Computed values

Be2Zn3S4Se in I-4m2, #119 by PET-OMat-S (machine-learned potential) -> mean atomic volume 18.4 Å³ per atom
1T-PdS2 in P-3m1 by rVV10 -> mean atomic volume 18.3 Å³ per atom [measured: PdS2 (Pbca): volume 18.99 Å³/atom (diffraction)]
LiAgIn2S4 in I-4, #82 by AM05 -> mean atomic volume 23.5 Å³ per atom
CaAg2SiSe3S in P1, #1 by DFT-LDA (remark: doubtful: it relaxed to a cell whose proportions differ from the given one's by over 8%) -> mean atomic volume 22.0 Å³ per atom